DFT results

MACE-MPA-0 (machine-learned potential) gives Al$_3$P$_2$As [I$\bar{4}$m2] an elastic constant C44 of 58.04 GPa, a Poisson's ratio (Hill average) of 0.304, a Vickers hardness (empirical estimate) of 6.348 GPa, a longitudinal speed of sound in a polycrystal of 7.300 km/s, a transverse speed of sound in a polycrystal of 3.872 km/s and an elastic Debye temperature of 463.3 K.
GGA-PBE gives Pb$_6$SSe$_4$Te [P$\bar{6}$m2] a density of 6.371 g/cm³, a mean distance to the nearest neighbour of 3.025 Å, a lattice constant a of 5.279 Å, a lattice constant c of 18.57 Å and a mean distance from the Pb site to its 4 nearest neighbours of 3.045 Å.
rSCAN predicts that TiMoS4 [P-6m2] (remark: doubtful) has a density of states within about 0.2 eV of the Fermi level of 0.143 states/eV per atom.
SevenNet-l3i5 (machine-learned potential) predicts that Gd2TiAlO6 [Fm-3m] has a formation energy of -3.11 eV/atom.
WC gives Zn$_2$InAlO$_5$ [P6$_3$/mmc] ((0001) plane strained biaxially by +2%, remaining dimensions unchanged) a calculated band gap of 1.48 eV.
r²SCAN predicts that TiSi$_3$O$_8$ [Fmm2] (at the lattice parameters of GeSi$_3$O$_8$) (remark: doubtful) has a mean electron effective mass of 4.10 m_e.
Experimentally, unstrained TiO2 (P21/c) has a volume of 8.68 Å³/atom (diffraction). GGA-PBEsol gives baddeleyite-type titanium dioxide [P2$_1$/c] (-0.5% isotropic strain within the (010) plane) a volume of 9.5 Å³/atom.
PET-OMat-S (machine-learned potential) predicts that Zr2SSe3 [P-3m1] (P-3m1 order with 12% unlike pairs) (remark: doubtful: it includes the strain energy of another functional's geometry) has a formation energy of -1.40 eV/atom.
RPBE gives ScCu$_2$ [I4/mmm] (10 GPa) (remark: without LO-TO splitting) a highest zone-center phonon frequency of 278 cm-1.
r²SCAN gives HfGe$_2$Si$_3$N$_8$ [Pm] (+0.8% isotropic strain within the (100) plane) (remark: doubtful) a hole mass (harmonic mean over directions) of 1.493 m_e.
GGA-PBEsol predicts that an atomically thin sheet of InBiSb$_4$Se$_6$Te$_3$ (+1.2% in-plane biaxial strain) (remark: doubtful) has an electron affinity of 4.83 eV.
SevenNet-0 (machine-learned potential) predicts that CuBaF$_3$ [Pm$\bar{3}$m] has a volume of 15.4 Å³/atom.
PET-MAD-S 1.6 (machine-learned potential) gives ordered InP$_{0.5}$Sb$_{0.5}$ [P3m1] a volume of 30.1 Å³/atom.
In experiments on unstrained CsLaNb2O7 (P4/mmm), the volume is 15.49 Å³/atom (296 K, diffraction). GGA-PBE predicts that Dion–Jacobson layered perovskite CsLaNb$_2$O$_7$ (+2% [100] uniaxial strain) has a volume of 16.3 Å³/atom.
GGA-PBE predicts that TaZr$_2$CN$_2$ [P3m1] (6 GPa) has a lattice constant a of 3.206 Å, a lattice constant c of 7.834 Å, a density of 9.605 g/cm³, a mean distance to the nearest neighbour of 2.246 Å and a mean distance from the Ta site to its 6 nearest neighbours of 2.227 Å.
MACE-MPA-0 (machine-learned potential) gives Tl$_2$Ga$_2$SbBi$_3$ [Pm] a shear modulus (Hill average) of 5.10 GPa, a Young's modulus (Hill average) of 14.42 GPa, a Poisson's ratio (Hill average) of 0.414, a longitudinal speed of sound in a polycrystal of 1.983 km/s, a transverse speed of sound in a polycrystal of 0.760 km/s and an elastic Debye temperature of 82.14 K.
PBE+D3 gives Au3AgIn [P3m1] (+1% biaxial strain in the (0001) plane) a volume of 20.6 Å³/atom.
Experiment gives SrTiO3 (perovskite, Pm-3m) a smallest direct gap of 3.75 eV (ellipsometry). GLLB-SC predicts that strontium titanate [R3m] has a calculated smallest direct gap of 4.361 eV.
PBE0@PBE gives ordered HfGe$_{0.5}$Si$_{0.5}$O$_4$ [I$\bar{4}$] (12 GPa) a calculated smallest direct gap of 7.717 eV.
GGA-PBE gives TiHf2NbSi4 [Pmmm] (+2.4% shear strain between [010] and [001]) a density of states within about 0.2 eV of the Fermi level of 0.519 states/eV per atom.
In the lab, unstrained PbTiO3 (tetragonal perovskite, P4mm) shows a highest zone-centre phonon of 626.8 cm⁻¹ (ceramic, 300 K, unpolarised Raman). r²SCAN predicts that tetragonal lead titanate [P4mm] ((001) plane strained biaxially by +2%, remaining dimensions unchanged) (remark: without LO-TO splitting) has a highest zone-center phonon frequency of 755 cm-1.
GGA-PBEsol predicts that La-123 (La-123) (+3% [001] uniaxial strain) has an energy relative to the unstrained cell of 4.479 meV/atom.
HSE06@PBE gives Cd$_6$S$_3$SeTe$_2$ [Pmm2] a calculated band gap of 1.30 eV.
GGA-PBEsol predicts that ordered MgS$_{0.5}$Se$_{0.5}$ [P$\bar{4}$m2] has a shear modulus (Hill average) of 16.36 GPa, a Young's modulus (Hill average) of 44.44 GPa, an elastic constant C11 of 78.83 GPa, an elastic constant C12 of 31.59 GPa and an elastic constant C13 of 46.23 GPa.